A-Gd2O3; RS-DDH; computed widest gap near the Fermi level: 5.619 eV; computed gap between filled and empty levels: 5.619 eV; largest spin moment on one atom: 6.913 μB [measured: Gd2O3 (Ia-3): band gap = 5.4 eV (at an unstated temperature)]
Na2Li2HfO4 (C2/m, monoclinic); GW (G0W0@PBE); computed widest gap near the Fermi level: 5.042 eV; computed gap between filled and empty levels: 5.042 eV
sillimanite (Al2SiO5), substitutional Bi impurity at the Si site, 1/4 substitution; r²SCAN; computed widest gap near the Fermi level: 3.237 eV; computed gap between filled and empty levels: 0.725 eV [measured: undoped Al2SiO5 (Pnma): band gap = 9.1 eV (single crystal, XPS valence edge plus core-level electron energy loss onset)]
double perovskite La2ZnTiO6, substitutional Sc impurity at the La site, 1/8 substitution; r²SCAN; computed widest gap near the Fermi level: 3.369 eV; computed gap between filled and empty levels: 3.369 eV [measured: undoped La2ZnTiO6 (P21/c): band gap = 3.9 eV (powder, diffuse reflectance)]
LiNbO3-type ZnSnO3 (R3c); optB88-vdW; computed widest gap near the Fermi level: 1.438 eV; computed gap between filled and empty levels: 1.438 eV [measured: band gap = 3.4 eV]
Ba3SrNb2O9 (P-3m1, trigonal), substitutional Cr impurity at the Nb site, 1/4 substitution; GW (G0W0@r2SCAN); computed widest gap near the Fermi level: 1.653 eV; computed gap between filled and empty levels: 1.653 eV
Be2Cd2Zn3S7 (Cm, monoclinic); HSE; computed widest gap near the Fermi level: 3.249 eV; computed gap between filled and empty levels: 3.249 eV
Mo3Se4 (R-3), Ta substituting for Mo, 1 in 12; HSE; computed widest gap near the Fermi level: 0.234 eV; computed gap between filled and empty levels: 0.000 eV [measured: undoped Mo3Se4 (Chevrel phase, R-3): band gap = 0 eV (a metal, no gap)]
CsZnAs (P-6m2, hexagonal), neutral vacant Zn site, 36-atom simulation cell; SOGGA (remark: doubtful: the moment doesn't fit the electron count, so bands are partly filled on this k-mesh); computed widest gap near the Fermi level: 0.249 eV; computed gap between filled and empty levels: 0.000 eV
Zn3Al2Se6 (R3, rhombohedral), substitutional In impurity at the Zn site, In doping level: 8.33%; PBEsol0; computed widest gap near the Fermi level: 1.956 eV; largest spin moment on one atom: 0.207 μB
hexagonal BN, substitutional Ga impurity at the B site, Ga doping level: 5.56%; rVV10; computed widest gap near the Fermi level: 3.534 eV; computed gap between filled and empty levels: 3.534 eV [measured: undoped BN (hexagonal (α-BN), P63/mmc): band gap = 6.0 eV (approximate)]
Zr3SSe5 (P3m1, trigonal), substitutional Nb impurity at the Zr site (site 1 of 3), 1/12 substitution; HSE06+D3(BJ); computed widest gap near the Fermi level: 0.507 eV; computed gap between filled and empty levels: 0.000 eV
KAg2AlF6 (R-3, rhombohedral); HISS; computed widest gap near the Fermi level: 5.529 eV; computed gap between filled and empty levels: 5.529 eV
Rb4AuICl2 (P2/m, monoclinic), substitutional O impurity at the Cl site (site 2 of 2), 1/8 substitution; HISS; computed widest gap near the Fermi level: 3.014 eV; computed gap between filled and empty levels: 3.014 eV; net spin moment of the cell: 1 μB; largest spin moment on one atom: 0.979 μB
Ba4Au2AsP (P2/m, monoclinic), substitutional Te impurity at the P site, 1/4 substitution; GGA-PBEsol; computed widest gap near the Fermi level: 0.526 eV; computed gap between filled and empty levels: 0.000 eV
monoclinic Y2O3 (C2/m), Ba substituting for Y (site 2 of 3), 1 in 12; r2SCAN+rVV10; computed widest gap near the Fermi level: 3.489 eV; computed gap between filled and empty levels: 0.882 eV [measured: undoped Y2O3 (Ia-3): band gap = 5.6 eV (approximate)]
Ag2HgSnSe2Te2 (C2, monoclinic), substitutional Cu impurity at the Ag site, 1/8 substitution; HISS; computed widest gap near the Fermi level: 0.766 eV; computed gap between filled and empty levels: 0.766 eV
BaSi4O9 (P-6c2), Se substituting for Si (6-fold site), 1 in 8; M06-HF; computed widest gap near the Fermi level: 10.15 eV; computed gap between filled and empty levels: 10.15 eV
InAl4P4As (R3m, rhombohedral), neutral antisite In on the Al sublattice (site 2 of 4), 40-atom simulation cell; GGA-PBEsol; computed widest gap near the Fermi level: 1.133 eV; computed gap between filled and empty levels: 1.133 eV
La3LuO6 (Pm, monoclinic), substitutional N impurity at the O site (site 1 of 6), 1/18 substitution; HSE; computed widest gap near the Fermi level: 2.299 eV; computed gap between filled and empty levels: 2.299 eV; net spin moment of the cell: 1 μB; largest spin moment on one atom: 0.734 μB
Pb5SSe2Te2 (Cm, monoclinic), substitutional Au impurity at the Pb site (next to 2 S, 1 Se and 3 Te), 1/15 substitution; HSE; computed widest gap near the Fermi level: 0.589 eV; computed gap between filled and empty levels: 0.000 eV
SiO2 (C2/m); HSE; computed widest gap near the Fermi level: 7.586 eV; computed gap between filled and empty levels: 7.586 eV [measured: SiO2 (phase not stated): band gap = 8.95 eV]
MgSc2HfN4 (P2/m), neutral Hf vacancy, 32-atom cell; HSE; computed widest gap near the Fermi level: 0.825 eV; computed gap between filled and empty levels: 0.000 eV
Eu2CoS2Te2O14 (P-1); HSE (remark: doubtful); computed widest gap near the Fermi level: 2.606 eV
Zr2FePtSb2 (I-42d, tetragonal); HSE12; computed widest gap near the Fermi level: 1.722 eV; computed gap between filled and empty levels: 1.722 eV
Cd5STe4 (I-4m2, tetragonal), neutral vacant Te site (site 2 of 2), 30-atom simulation cell; r²SCAN; computed widest gap near the Fermi level: 1.232 eV; computed gap between filled and empty levels: 1.232 eV
Cd3HgSe4 (Pm, monoclinic), neutral vacant Hg site, 32-atom simulation cell; HSE (remark: doubtful: the moment doesn't fit the electron count, so bands are partly filled on this k-mesh); computed widest gap near the Fermi level: 1.065 eV; computed gap between filled and empty levels: 0.000 eV; net spin moment of the cell: 1.25 μB; largest spin moment on one atom: 0.224 μB
1T-TiS2 (P-3m1), I substituting for S, 1 in 18; r2SCAN+SOC; computed widest gap near the Fermi level: 0.304 eV; computed gap between filled and empty levels: 0.000 eV [measured: TiS2 (P-3m1): band gap = 0.3 eV (give or take 0.1, an indirect gap, at an unstated temperature, by angle-resolved photoemission, on a nearly stoichiometric sample)]
stannite Cu2ZnGeSe4, substitutional Mn impurity at the Ge site, 1/4 substitution; r2SCANh (remark: doubtful: the run may have ended in a false, metastable or unconverged electronic or spin state); computed widest gap near the Fermi level: 0.211 eV; computed gap between filled and empty levels: 0.000 eV [measured: undoped Cu2ZnGeSe4 (I-4): band gap = 1.38 eV (powder, diffuse reflectance)]
Al8P7As (Pm, monoclinic), neutral H interstitial defect, 32-atom simulation cell; HSE; computed widest gap near the Fermi level: 1.456 eV; computed gap between filled and empty levels: 0.000 eV
TlGaO2 (Ima2, orthorhombic), neutral Ar interstitial defect, 32-atom simulation cell; SOGGA; computed widest gap near the Fermi level: 1.800 eV; computed gap between filled and empty levels: 1.800 eV
Ba2Cu2HfS5 (C2/m, monoclinic), neutral vacant Cu site, 30-atom simulation cell; GGA-PBEsol; computed widest gap near the Fermi level: 0.231 eV; computed gap between filled and empty levels: 0.000 eV